Calculated properties

IrPtSi2, slab model of the (100) surface, about 7 Å thick (on the ordered crystal's own axes) by hybrid DFT (HSE06) -> calculated energy band gap 0.00 eV
VTaC2 in R-3m by DFT (r2SCAN) -> calculated energy band gap 0.00 eV
ZrO2 (100) surface in Pca2_1, 10.6 Å film by DFT (PBE) (remark: doubtful: the cells may differ in a second way, such as a distortion that only some of them made, so their differences needn't come from the stated change) -> calculated energy band gap 3.76 eV; vs measured: bulk ZrO2 (P21/c): band gap 5.5 eV
ordered In0.25Al0.75As in Amm2 by HSE03 -> calculated energy band gap 1.70 eV
YSc2In2N5 in C2/m, (100) surface, 14.0 Å film by HSEsol (remark: doubtful: the gap is so narrow that the bands may be crossed or inverted) -> calculated energy band gap 0.14 eV
InBi (110) surface in F-43m, 7.1 Å film by optB88-vdW -> calculated energy band gap 0.00 eV
Ta2VC3 (110) surface in I4/mmm, 8.8 Å film by DFT (PBE) -> calculated energy band gap 0.00 eV
cubic CsPbF3 by HSE06@PBE -> calculated energy band gap 3.69 eV
Cs2SiAsP in Ima2 by HSE06@PBE -> calculated energy band gap 1.91 eV
H2CrO2 in Cmc2_1 by HSEsol (remark: not the ground state) -> calculated energy band gap 2.43 eV
ordered Sn0.25Ge0.75I2 in R-3m by PBE0@PBE -> calculated energy band gap 3.09 eV
diamond cubic Si in Fd-3m by GW (G0W0@PBE) -> calculated energy band gap 1.04 eV; vs measured: band gap 1.12 eV (diamond cubic, 300 K, absorptance spectroscopy with Tauc analysis)
MnPtSeS3, 2D form by DFT (LDA) -> calculated energy band gap 0.38 eV
ordered Sc0.5Al0.5N in R-3m by DFT (PBE) -> calculated energy band gap 0.74 eV
TlInS2-II in R-3m, (11-20) surface, 3.8 Å film by HSE06@PBE -> calculated energy band gap 2.54 eV; vs measured: bulk TlInS2 (C2/c): band gap 2.2 eV (indirect)
monoclinic InGaO3 in C2/m, (001) surface, 17.7 Å film by r2SCANh -> calculated energy band gap 1.88 eV; vs measured: bulk InGaO3 (β-Ga2O3 type, C2/m): band gap 3.3 eV (approximate)
ordered Sc0.5Al0.25In0.25N in Cm by hybrid DFT (HSE06) -> calculated energy band gap 2.47 eV
B1 AgCl (001) surface, 13.6 Å film by HSE03 -> calculated energy band gap 2.22 eV; vs measured: bulk AgCl (rock-salt, Fm-3m): band gap 3.2 eV (300 K, indirect)
HfNI in R-3m, sheet, 2 layers by DFT (r2SCAN) -> calculated energy band gap 1.22 eV
ordered AlP0.25As0.75 in Cm by PBE0@PBE -> calculated energy band gap 3.04 eV
NbW2 in P-3m1 by DFT (PBE) -> calculated energy band gap 0.00 eV
NiSi2, slab model of the (111) surface, about 12 Å thick, with V for the outermost Si by DFT (PBEsol) -> calculated energy band gap 0.00 eV
Ba2SnO4, slab model of the (001) surface, about 13 Å thick by hybrid DFT (HSE06) -> calculated energy band gap 3.69 eV
HgTe in F-43m, (110) surface, 9.2 Å film by hybrid DFT (HSE06) -> calculated energy band gap 1.25 eV; vs measured: bulk HgTe (zincblende, F-43m): band gap 0.0 eV (298 K, zero-gap, direct)